DFT results

compound & space group & system & method & theoretical band gap E_g [eV] & observed \\
\hline
cubic AlSb & - & +0.8% [110] uniaxial strain & PBE0 & 2.4 & unstrained AlSb (zincblende, F-43m): band gap 1.6 eV (0 K) \\
Ga4PAs3 & R3m & -4.5% uniaxial strain along [0001] & HSE03 & 0.8 & Ga4PAs3 (alloy, F-43m): band gap 1.72 eV (film, photoluminescence) \\
Ga3P2Sb & P3m1 & - & rSCAN & 0.0 & Ga3P2Sb (alloy, F-43m): band gap 1.7 eV (film, spectroscopic ellipsometry) \\
BaSr2Sn3O9 & P-3m1 & - & HSE06 & 2.5 & - \\
Ba2PbHfO6 & Fm-3m & on the lattice of Ba2PbTiO6 & HSE06 & 4.7 & - \\
Cu2ZnSnSSe3 & Cm & (001) biaxial strain, ε = +3% & PW91 & 0.0 & Cu2ZnSn(S0.25Se0.75)4 (alloy, kesterite, I-4): optical gap 1.1 eV (film, solar cell absorber, S/(S+Se) ratio by EDS, external quantum efficiency) \\
Co5Cu3 & Fmm2 & -0.5% biaxial strain in the (010) plane & PBEsol & 0.0 & - \\
AgCu4Al5 & C2/m & - & LAK & 0.0 & - \\
ordered Sn0.5Ge0.5O2 & Cmmm & (001) biaxial strain, ε = +0.75% & revPBE & 1.0 & - \\
Mg2Cd3Hg3S8 & P222 & using the Mg2Cd3Hg3Se8 cell parameters & HSE06@PBE & 1.5 & - \\
Ge2SiC & P-4m2 & -1% biaxial strain in the (100) plane & r2SCAN & 0.0 & - \\
NaLaZr2O6 & Amm2 & - & MS2 & 3.7 & - \\